Simulation summary

1. MnFe$_{3}$N (Pm$\bar{3}$m, no. 221), -3% strain along [110], no Poisson relaxation: DFT-LDA (remark: doubtful) strain energy E$_{s}$ 9.884 meV atom⁻¹, uniaxial normal stress (compression negative) -6.411 GPa
2. Ga$_{5}$AlP$_{3}$As$_{3}$ (Cm, no. 8), +2% strain along [100], no Poisson relaxation: HSE06@PBE computed lowest direct bandgap 1.762 eV
3. Li3AlAs2Mo2O14 (P-1), -1.2% uniaxial strain along [001]: DFT (PBE) maximum first-shell bond length around lithium 2.286 Å, mean lateral strain ε$_{lat}$ 0.251 %
4. ScZrCo2In (Cmmm), at 2.5 GPa: DFT-LDA maximum first-shell bond length around cobalt 2.768 Å, volume strain ε$_{V}$ -1.703 %
5. Eu$_{3}$In$_{2}$O$_{5}$F$_{2}$ (I4/mmm, no. 139): DFT (PBEsol) ρ$_{calc}$ 7.243 g/cm3, average nearest-neighbour interatomic distance 2.254 Å, lattice parameter along the a axis 4.147 Å, lattice constant c 21.42 Å, avg. 1NN shell distance (Eu site) 2.809 Å
6. rock-salt LaAs (Fm-3m): PBE+D3 modulus of rigidity (Hill average) 42.26 GPa, Hill Young's modulus E$_{H}$ 104.9 GPa, elastic stiffness coefficient c$_{11}$ 163.7 GPa, elastic stiffness coefficient c$_{12}$ 19.40 GPa, elastic stiffness coefficient c$_{44}$ 29.09 GPa
7. W$_{3}$MoS$_{3}$Se$_{5}$ (P3m1, no. 156): GFN1-xTB (tight binding) computed VBM–CBM gap 0.69 eV
8. Hf$_{3}$NbO$_{8}$ (P$\bar{4}$m2, no. 115), (001) biaxial strain, ε = +2%: PW91 (remark: doubtful: the average over energy may be far from the value at the Fermi level itself, and can even change the other way) density of states N(E) averaged over approximately E$_{F}$ ± 0.4 eV 0.253 states/eV per atom
9. FeCo4Ni3 (P-4m2): MACE-MPA-0 (machine-learned potential) V/N 11.1 A^3/atom
10. rutile titanium(IV) oxide (P4$_{2}$/mnm, no. 136): PBEsol+U (remark: doubtful: it includes the strain energy of another functional's geometry) energy relative to the C2/m phase -15.38 meV atom⁻¹
11. Hf$_{2}$ZrTiO$_{8}$ (C222, no. 21), (001) biaxial strain, ε = +1.5%: r2SCAN meta-GGA wavenumber of the lowest-lying optical phonon at the Brillouin zone centre (negative if imaginary) 103.5 cm^-1
12. ZrSiSe$_{4}$ (P$\bar{4}$m2, no. 115), at 0.5 GPa: DFT (PBE) density of states N(E) averaged over approximately E$_{F}$ ± 0.2 eV 0.174 states/eV per atom
13. Mg$_{3}$CoF$_{8}$ (Cmmm, no. 65), (100) plane strained biaxially by +2%, remaining dimensions unchanged: DFT (PBEsol) computed VBM–CBM gap 0.48 eV
14. WReTe$_{4}$ (P$\bar{6}$m2, no. 187), at 6 GPa: r2SCAN+rVV10 lattice parameter along the a axis 3.505 Å, lattice constant c 13.12 Å, ρ$_{calc}$ 10.47 g/cm3, average nearest-neighbour interatomic distance 2.682 Å, shortest bond length from Te to its first coordination sphere 2.658 Å, maximum first-shell bond length around tellurium 2.706 Å
15. NbTi3O8 (C222), +1% biaxial strain in the (001) plane: DFT (PBE) maximum spin magnetic moment on a single atom 0.122 μB, strain energy E$_{s}$ 1.310 meV atom⁻¹, mean in-plane stress σ$_{∥}$ (positive = tensile) 1.834 GPa
16. 15R-carborundum (R3m, no. 160), uniaxial strain ε = +1% along [0001]: DFT (PBEsol) mean lateral strain ε$_{lat}$ -0.091 %
17. Cd2ZnTe3 (P3m1): PBE0@PBE (remark: doubtful: differences from other cells or methods may come from unequal k-meshes, smearings or other settings) computed VBM–CBM gap 2.05 eV
18. Nb2TiVS8 (Cm), +2% biaxial strain in the (001) plane: DFT (PBEsol) maximum first-shell bond length around titanium 2.512 Å, out-of-plane strain ε$_{⊥}$ for the (001) orientation -1.083 %
19. InGaSe$_{2}$ (P4/mmm, no. 123), (001) biaxial strain, ε = +4.5%: DFT (PBEsol) (remark: without LO-TO splitting) highest-frequency Γ mode without LO–TO splitting 184 cm^-1
20. B2 CoAl (Pm-3m), +2.25% uniaxial strain along [001]: DFT (PBEsol) density of states N(E) averaged over approximately E$_{F}$ ± 0.2 eV 0.427 states/eV per atom, strain energy E$_{s}$ 3.896 meV atom⁻¹, uniaxial normal stress (compression negative) 4.320 GPa
21. InN (F-43m): PET-OMat-S (machine-learned potential) (remark: without LO-TO splitting) highest-frequency Γ mode without LO–TO splitting 434 cm^-1; vs expt.: InN (F-43m): highest zone-centre phonon = 457 cm⁻¹ (film, Raman scattering)
22. KScSTe (R3m): GW (G0W0 from PBEsol) computed lowest direct bandgap 2.683 eV
23. Hg$_{2}$TeS (Fmmm, no. 69), at 4 GPa: DFT (PBE) density of states N(E) averaged over approximately E$_{F}$ ± 0.2 eV 0.453 states/eV per atom
24. WMoS$_{3}$Te (P3m1, no. 156): PBE+D3(BJ) average electron effective mass 0.57 m₀